Simulation summary

We ran r2SCAN meta-GGA on orthorhombic EuNi2Ga3 (#63) and found that its bulk modulus B_0 is 100 GPa.
When orthorhombic SrPd3O6 (#65) is calculated with r2SCAN meta-GGA, the bulk modulus B_0 is 178 GPa.
We ran r2SCAN meta-GGA on rhombohedral ordered PbHf0.5Zr0.5O3 (#146) and found that its bulk modulus B_0 is 88 GPa.
We ran r2SCAN meta-GGA on langasite-type BNGS and found that its bulk modulus B_0 is 99 GPa.
When orthorhombic RbCuO2 (#63) is calculated with r2SCAN meta-GGA, the bulk modulus B_0 is 39 GPa.
When orthorhombic InGaAlSb3 (#44) is calculated with r2SCAN+rVV10, the bulk modulus B_0 is 53 GPa.
When C40 chromium disilicide (#180) is calculated with r2SCAN meta-GGA, the bulk modulus B_0 is 216 GPa. When CrSi2 (P6222) is measured, the bulk modulus is 172 GPa (single crystal).
When tetragonal Fe6CoSi (#123) is calculated with r2SCAN meta-GGA, the bulk modulus B_0 is 183 GPa.
We ran r2SCAN meta-GGA on rhombohedral Al2(CN2)3 (#167) and found that its bulk modulus B_0 is 113 GPa.
We ran r2SCAN+rVV10 on monoclinic titanium triselenide (TiSe3) (#11) and found that its bulk modulus B_0 is 39 GPa.
We ran r2SCAN+rVV10 on Rb3Hg4Bi2 (C2/m) and found that its bulk modulus B_0 is 20 GPa.
We ran r2SCAN meta-GGA on orthorhombic Ti2BC (#63) and found that its bulk modulus B_0 is 226 GPa.
When orthorhombic Ba2AgO3 (#71) is calculated with r2SCAN meta-GGA, the bulk modulus B_0 is 84 GPa.
We ran r2SCAN meta-GGA on tetragonal Ti4MoC4 (#87) and found that its bulk modulus B_0 is 230 GPa.
When monoclinic HoMnSn2 (#11) is calculated with r2SCAN meta-GGA, the bulk modulus B_0 is 60 GPa.
When orthorhombic bismuth oxysulfide (Bi2O2S) (#58) is calculated with r2SCAN meta-GGA, the bulk modulus B_0 is 57 GPa.